CdVO3 (Pnma)
functional: DFT (r2SCAN)
magnetic moment: 0.20 μ_B/atom
experimental value: net moment 0.2 μB/atom (roughly, at 2 K, by SQUID magnetometry, on a polycrystal)

β-indium monoselenide
functional: PBEsol+D3
mean atomic volume: 28.0 Å3/atom